* W3CP2 in R32, No. 155: DFT (PBE) formation energy -0.14 eV per atom
* monoclinic CsH2PO4 in P2_1/m, No. 11: HSE06@PBE theoretical smallest direct gap 6.974 eV
* Tb2V5Co6Ni6 in R-3m, No. 166: DFT (PBE) lattice constant a 8.315 Å, lattice constant c 12.52 Å
* W2Nb2Se7Te in Pm, No. 6, -1.5% (001) biaxial strain: r²SCAN+D3(BJ) longest distance from W to its first shell of neighbours 2.718 Å, strain normal to the (001) plane 0.569 %
* SrZrPt2Bi2 in R3m, No. 160: DFT (PBE) formation energy -0.76 eV per atom
* TaNbC2 in P-6, No. 174, -1.2% (0001) biaxial strain: DFT (PBEsol) volume 11.8 Å³ per atom
* CdCl2 in R-3m, No. 166, +4.5% (0001) biaxial strain: PBE+D4 volume 26.1 Å³ per atom; vs expt.: unstrained CdCl2 (R-3m): volume 24.94 Å³/atom (diffraction)
* ScNbCS in R3m, No. 160: PET-OMat-S (machine-learned potential) volume 14.4 Å³ per atom
* rock-salt TaC in Fm-3m, at 3 GPa: DFT (PBEsol) density of states within about 0.2 eV of the Fermi level 0.311 states/eV per atom, mean Fermi velocity 9.677 10⁵ m/s
* LiMnRhO4 in Imma, No. 74, [100] axis strained uniaxially by +1%: PET-OMat-S (machine-learned potential) volume 10.7 Å³ per atom
* ZrW3TiC5 in R3m, No. 160, P = 3 GPa: DFT (PBEsol) volume 10.5 Å³ per atom
* Ge5S2Se3 in Immm: DFT (PBE) formation energy -0.23 eV per atom
* Mn2PdAu in Fm-3m, No. 225: PET-OMat-S (machine-learned potential) (remark: not the ground state) volume 16.0 Å³ per atom
* FeSe, isolated sheet, uniaxial strain of +1% parallel to the shortest primitive vector: r2SCAN meta-GGA (remark: doubtful) work function 4.50 eV
* InGa2P3 in P3m1, No. 156: DFT (PBEsol) volume 21.8 Å³ per atom
* ZrSSe, isolated sheet: optB88-vdW (remark: doubtful) electron affinity 5.33 eV
* Sn3Sb2 in Pn-3m, No. 224: DFT (PBEsol) theoretical band gap 0.00 eV; vs expt.: Sn3Sb2 (phase not stated): band gap 0 eV (a metal, no gap)
* bcc Fe in Im-3m, No. 229: DFT-LDA volume 10.5 Å³ per atom; vs expt.: volume 11.76 Å³/atom (298 K, diffraction)
* InGa3N3Sb in Pmm2, No. 25, [100] axis strained uniaxially by +1.6%: GFN1-xTB (tight binding) volume 16.0 Å³ per atom
* ScRuZn2 in Fm-3m, No. 225: r2SCAN meta-GGA density 7.605 g/cm³, mean distance to the nearest neighbour 2.697 Å, lattice constant a 6.229 Å, mean distance from the Zn site to its 8 nearest neighbours 2.697 Å
* Pb3TeO6 in Cmcm, No. 63: rVV10 (remark: doubtful) hole mass (harmonic mean over directions) 1.352 m_e
* SrV12Mn16 in I-42m, No. 121: DFT (PBE) magnetic moment 0.00 μB per atom
* SnSiO4 in F-43m, No. 216: PBEsol+U electron effective mass 0.48 electron masses
* SrCaSn2O6 in Fm-3m, No. 225: DFT (PBEsol) electron effective mass 0.21 electron masses
* Co9PtNi2 in P4/mmm: PET-OMat-S (machine-learned potential) bulk modulus 155 GPa
* AlGa2BN4 in Pm, No. 6: MACE-MPA-0 (machine-learned potential) formation energy -0.75 eV per atom
* WMoS4, isolated sheet, biaxially strained in plane by +2.25%: GFN1-xTB (tight binding) (remark: without LO-TO splitting) highest zone-center phonon 418 cm⁻¹
* La2YAlO6 in P-6m2, No. 187: optB88-vdW (remark: doubtful) hole mass (harmonic mean over directions) 2.322 m_e
* LiAgGa2 in Fm-3m, No. 225: MACE-MPA-0 (machine-learned potential) volume 16.8 Å³ per atom
* K2TaNbO6 in P4/mmm, No. 123, [001] axis strained uniaxially by +1.2%: PET-OMat-S (machine-learned potential) lowest optical phonon at the zone centre (negative if imaginary) -213.0 cm⁻¹
* HfWGa6 in C2/m: SevenNet-l3i5 (machine-learned potential) (remark: without LO-TO splitting) highest zone-center phonon 197 cm⁻¹
* Fe9Pt2Pd in P4/mmm, No. 123: revTPSS density of states within about 0.4 eV of the Fermi level 1.022 states/eV per atom, spin polarisation near the Fermi level -64.14 %, largest spin moment on one atom 2.738 μB